Calculated properties

- indium monoantimonide (InSb), (110) slab, 11.6 Å film: DFT-PBE calculated energy band gap 0.54 eV; vs measured: bulk InSb (sphalerite, F-43m): band gap 0.17 eV (300 K, direct)
- stishovite (silicon(IV) oxide), (110) slab, 6.0 Å film: DFT (LDA) calculated energy band gap 4.03 eV; vs measured: bulk SiO2 (P42/mnm): optical gap 8.75 eV (single crystal, 290 K, optical absorption threshold)
- Zr4S5O3 (Pm): HSE06@PBE calculated energy band gap 1.76 eV
- TiAlC$_{2}$(10$\bar{1}$0) slab (R$\bar{3}$m, no. 166), 4.4 Å film: DFT (LDA) calculated energy band gap 0.00 eV
- TiIrSi$_{2}$, (010) film, about 9 Å thick (on the ordered crystal's own axes), with Ge for the outermost Si: DFT-PBE calculated energy band gap 0.00 eV
- HfSnS$_{4}$ (I$\bar{4}$m2, no. 119): DFT-r2SCAN calculated energy band gap 1.13 eV
- wurtzite tin monocarbide(11$\bar{2}$0) slab, 8.9 Å film, hydrogen-capped: PBE+D3(BJ) calculated energy band gap 2.34 eV
- NaLi$_{2}$Sc$_{3}$N$_{3}$Cl$_{3}$(010) slab (Cm, no. 8), 5.0 Å film: HSEsol calculated energy band gap 3.08 eV